Calculated properties

Q: What does HSE12s give for Cd5ZnSSe5 in R3, rhombohedral (+1% (0001) biaxial strain) (remark: without LO-TO splitting)?
A: The top zone-centre optical mode is 266 1/cm.

Task: estimate the r2SCAN result for Zn3STe2 in C222, orthorhombic.
Answer: D_calc 5.797 g/cm3, average nearest-neighbor distance ⟨dNN⟩ 2.549 Å, unit cell dimension a 4.225 Å, unit-cell parameter b 7.014 Å, lattice constant c 9.346 Å and average distance from the Zn site to the atoms in its nearest-neighbour shell 2.549 Å

Q: What does r2SCAN give for SrZn2Cl5F in Cm, monoclinic?
A: The D_calc is 2.756 g/cm3, the average nearest-neighbor distance ⟨dNN⟩ is 2.191 Å, the unit cell dimension a is 13.19 Å, the unit-cell parameter b is 5.065 Å, the lattice constant c is 9.560 Å and the conventional unit cell angle β is 128.5 deg.

Task: estimate the LAK result for Re5Ga in Cmmm, orthorhombic.
Answer: electronic DOS in a window of about ±0.2 eV centered on the Fermi energy 0.834 states/eV per atom

Task: estimate the r²SCAN+D4 result for BaLuO6Br in P312, trigonal (constrained to the BaLuO6I lattice) (remark: without LO-TO splitting).
Answer: top zone-centre optical mode 608 1/cm

Task: estimate the HSE06 result for ordered Cs3Au2Br0.5Cl0.5 in I4/mmm, tetragonal.
Answer: formation energy per atom -0.8 eV atom⁻¹

Task: estimate the PBEsol result for Ga3InNAs3 in Amm2, orthorhombic.
Answer: formation energy per atom 0.0 eV atom⁻¹

Q: What does r2SCAN give for K2Al2P2S in C2/m?
A: The cell volume per atom is 24 Å3/atom.

Q: What does LDA give for SnPbC3Si3 in Pm, monoclinic?
A: The cell volume per atom is 15 Å3/atom.

Task: estimate the SG4 result for WMoRuPt in Ama2, orthorhombic.
Answer: cell volume per atom 15 Å3/atom

Q: What does LDA give for HfPdCuGa2 in I-4m2, tetragonal?
A: The electronic DOS in a window of about ±0.2 eV centered on the Fermi energy is 0.665 states/eV per atom.

Q: What does PBEsol give for ordered AlP0.6As0.4 in Cm, monoclinic?
A: The direction-averaged hole mass mh (harmonic mean) is 0.338 m0.

Task: estimate the PBEsol result for SC16 GaAs in Pa-3.
Answer: formation energy per atom -0.2 eV atom⁻¹
As measured, GaAs (F-43m) has a formation enthalpy of -71 kJ/mol (298 K).

Q: What does r2SCAN give for zinc-blende ZnS in F-43m (-0.8% biaxial strain in the (110) plane)?
A: The cell volume per atom is 19 Å3/atom.
Measurements on unstrained ZnS (F-43m) find a volume of 19.84 Å³/atom (diffraction).

Q: What does OFR2 give for CuGa3As2Se2 in P-4m2, tetragonal (remark: doubtful: the gap is so narrow that the bands may be crossed or inverted)?
A: The theoretical bandgap energy is 0.1 eV.

Q: What does PBEsol give for CGe7 in Pmm2, orthorhombic?
A: The K0 is 81 GPa.